With PW91, we obtain for Li (space group Fm-3m) (+2% biaxial strain in the (111) plane) a DOS within ~0.2 eV of EF of 0.498 states/eV per atom, a mean magnitude of the group velocity on the Fermi surface of 8.020 10⁵ m/s, a strain-induced change in total energy of 1.714 meV/atom and a mean in-plane stress (negative in compression) of 0.621 GPa.

With r2SCAN+rVV10, we obtain for a sheet of V2S3Se (+1% biaxial strain in its plane) (remark: doubtful) a CBM depth below vacuum of 5.5 eV.

Calculations on cubic Laves phase Co₂Ti with SevenNet-0 (machine-learned potential) yield a V/N of 12 A^3/atom. In experiments on it, the volume is 12.55 Å³/atom (diffraction).

Calculations on InCuNaS₃ (space group Imm2) with PBE+D3(BJ) yield a DOS within ~0.2 eV of EF of 0.421 states/eV per atom.

With HSE06, we obtain for NiLiO₆Cl (space group P312) a calculated direct band gap of 2.947 eV.

Calculations on TiTaW2 (space group P4/mmm) with EAM (force field) (remark: without LO-TO splitting) yield a maximum zone-center phonon frequency (no LO-TO splitting) of 273 1/cm.

With PBEsol, we obtain for Sn₆PdAgAu₄ (space group P3m1) a DOS within ~0.4 eV of EF of 0.367 states/eV per atom.

With PET-OMAD-S (machine-learned potential), we obtain for BiBa₄As (space group Cmcm) a formation energy of -0.8 eV per atom.